DFT results

MgZr₂O₅ [Cmcm]
functional: SevenNet-0+D3(BJ) (machine-learned potential)
volume per atom: 14 Å3/atom

InAs [Pa3̄]
functional: r2SCAN+rVV10
volume per atom: 26 Å3/atom
measured: InAs (F-43m): volume 27.79 Å³/atom (diffraction)

Co₄NiSi₁₀ [Immm], at 8 GPa
functional: r²SCAN
volume per atom: 12 Å3/atom

Pb₂AsTaO₆ [Amm2]
functional: PET-OMAD-S (machine-learned potential)
volume per atom: 15 Å3/atom

Na₂VNbO₆ [Fm3̄m]
functional: MACE-MPA-0 (machine-learned potential)
volume per atom: 12 Å3/atom

Co₃Pd₄Ni₃ [Cm], -0.8% uniaxial strain along [100]
functional: EAM (force field)
volume per atom: 13 Å3/atom

RuCo₃Si₈ [R3̄m], at 7.5 GPa
functional: GFN1-xTB (tight binding)
volume per atom: 14 Å3/atom

monoclinic InSe [C2/m]
functional: optB88-vdW
volume per atom: 28 Å3/atom

ordered WGe₀.₅Si₁.₅ [Amm2], -0.75% biaxial strain in the (001) plane
functional: GGA-PBEsol
volume per atom: 14 Å3/atom

PbZrN₂ [P3m1], at 4.5 GPa
functional: PET-OMAD-S+D3(BJ) (machine-learned potential)
volume per atom: 17 Å3/atom

AlB₅As₆ [P6̄2m]
functional: rVV10
volume per atom: 21 Å3/atom

FeCo₂Ni [P4/mmm], -0.5% biaxial strain in the (100) plane
functional: PET-OMat-S (machine-learned potential)
volume per atom: 11 Å3/atom

W3TeO12 [Pmm2]
functional: r²SCAN
volume per atom: 14 Å3/atom

GeC3 [P-6m2]
functional: GFN1-xTB (tight binding)
volume per atom: 14 Å3/atom

zinc-blende CdSe [F-43m]
functional: PBE+D4
volume per atom: 29 Å3/atom
measured: CdSe (P63mc): volume 28.05 Å³/atom (diffraction)

LaAs [F4̄3m]
functional: PBE+D3
volume per atom: 39 Å3/atom
measured: LaAs (Fm-3m): volume 29.09 Å³/atom (diffraction)

In3AlGa2S3Se3 [Cm]
functional: r2SCAN+D3(BJ)
volume per atom: 25 Å3/atom

TiSi2-type RuAl₂
functional: MACE-MPA-0 (machine-learned potential)
volume per atom: 14 Å3/atom

BiF5 [P63/mmc]
functional: r2SCAN+D3(BJ)
remark: doubtful
volume per atom: 17 Å3/atom
measured: BiF5 (I4/m): volume 15.26 Å³/atom (diffraction)

CuBr₂ [C2/m], at 3 GPa
functional: DFT-LDA
volume per atom: 21 Å3/atom
measured: CuBr2 (C2/m) at ambient pressure: volume 25.58 Å³/atom (293 K, diffraction)

WMoGe2Si2 [Amm2]
functional: MACE-MPA-0 (machine-learned potential)
volume per atom: 14 Å3/atom

fluorite-type CoSi₂
functional: GGA-PBEsol
volume per atom: 12 Å3/atom
measured: volume 12.87 Å³/atom (diffraction)

MgCdPb₂O₄ [I4mm]
functional: rVV10
volume per atom: 18 Å3/atom

ZrO₂ [P4₂/nmc], +3.6% uniaxial strain along [110]
functional: rigid-ion Morse (force field)
remark: doubtful
volume per atom: 11 Å3/atom
measured: unstrained ZrO2 (P42/nmc): volume 11.16 Å³/atom (diffraction)